When Sc2Ag2Cu2CdIn in P-4m2 is calculated with PBEsol, the volume is 17.2 Å^3/atom.
We ran r2SCAN on Tl4F3Br in Pmmm and found that its volume is 25.9 Å^3/atom.
When Ta11Mo in Cmmm is calculated with EAM (force field), the volume is 17.8 Å^3/atom.
We ran PBEsol on Mg2SeTe in Pmn21 (Pm order with 50% unlike pairs) and found that its volume is 29.5 Å^3/atom.
When LiFeSe2 in I41/amd is calculated with SevenNet-0 (machine-learned potential), the volume is 17.7 Å^3/atom.
When MgSnAs2O8 in C2/m is calculated with r2SCAN, the volume is 12.3 Å^3/atom.
When Na2GeN2 in C2/m is calculated with sX-LDA, the volume is 15.4 Å^3/atom.
When RbKSrCr2O8 in R3m is calculated with r2SCAN, the volume is 15.5 Å^3/atom.
When Cd2Hg3ZnTe6 in Cm (under 4 GPa pressure) is calculated with PET-OMat-S (machine-learned potential), the volume is 32.3 Å^3/atom.
When Co5RuAl6 in Cmmm is calculated with PBEsol, the volume is 11.6 Å^3/atom.
When Ba2HfSe4 in I4/mmm is calculated with MACE-MPA-0 (machine-learned potential), the volume is 31.6 Å^3/atom.
When Mn2SnGe in I4mm ((001) biaxial strain, ε = +2%) is calculated with r2SCAN-L, the volume is 15.5 Å^3/atom.
When stannite Cu2ZnGeSe4 in I-42m (under 2 GPa pressure) is calculated with PBEsol, the volume is 20.9 Å^3/atom. Experiment gives Cu2ZnGeSe4 (I-42m) at ambient pressure a volume of 21.73 Å³/atom (diffraction).
When HfZrSeO5 in Pm (-1% axial strain in the [010] direction) is calculated with HSE06+D3, the volume is 13.4 Å^3/atom.
We ran PET-OMat-S (machine-learned potential) on 2H-CuAlO2 in P63/mmc (+1.6% axial strain in the [11-20] direction) and found that its volume is 10.3 Å^3/atom. In experiments on unstrained CuAlO2 (P63/mmc), the volume is 9.99 Å³/atom (diffraction).
When HfTa2SiC4 in P3m1 is calculated with PET-MAD-S 1.6 (machine-learned potential), the volume is 13.6 Å^3/atom.
We ran r2SCAN on UPtPb in P-62m and found that its volume is 23.7 Å^3/atom.
We ran PBEsol on Sc5FePd4 in P4/mmm and found that its volume is 16.8 Å^3/atom.
When Sc2SiSe in R-3m is calculated with r2SCAN, the volume is 20.7 Å^3/atom.
When Ni2S3 in R-3m (at 4.5 GPa) is calculated with rev-vdW-DF2, the volume is 14.1 Å^3/atom.
When Ta2WCo5 in Pmmm (under 12 GPa pressure) is calculated with EAM (force field) (remark: doubtful: it relaxed to a cell whose proportions differ from the given one's by over 8%), the volume is 12.4 Å^3/atom.
We ran PET-MAD-S 1.6 (machine-learned potential) on Ag2SnSbSe4 in P2/m (-3.6% biaxial strain in the (001) plane) and found that its volume is 22.8 Å^3/atom.
When cherepanovite (RhAs) is calculated with r2SCAN, the volume is 15.6 Å^3/atom. As measured, RhAs (Pnma) has a volume of 15.09 Å³/atom (diffraction).
When K2UO4 in I4/mmm ((100) biaxial strain, ε = +2%) is calculated with MACE-MPA-0 (machine-learned potential), the volume is 19.0 Å^3/atom. Experiment gives unstrained K2UO4 (I4/mmm) a volume of 17.62 Å³/atom (diffraction).
We ran SOGGA on CoAu4Cu5 in P3m1 and found that its volume is 13.8 Å^3/atom.
We ran BLYP on SnGe3SSe3 in I4mm and found that its volume is 26.8 Å^3/atom.
When AlBN2 in P-4m2 ((110) biaxial strain, ε = +1.5%) is calculated with PBEsol, the volume is 8.2 Å^3/atom.
We ran CHGNet 0.3.0 (machine-learned potential) on Ni4In3Sn2Sb in P3m1 ((0001) biaxial strain, ε = -1.2%) and found that its volume is 18.9 Å^3/atom.
When Cu4Hg2SiGeS4Se4 in P1 is calculated with MACE-MPA-0 (machine-learned potential), the volume is 21.9 Å^3/atom.
When CuZnGa2 in Cmcm is calculated with HSE12+SOC, the volume is 15.8 Å^3/atom.
We ran PET-OMAD-S (machine-learned potential) on SnSi6C2Ge5 in R3m (under 3 GPa pressure) and found that its volume is 18.1 Å^3/atom.
We ran rVV10 on C8H7ClO2Ru in P-1 ((001) biaxial strain, ε = +3%) and found that its volume is 11.9 Å^3/atom.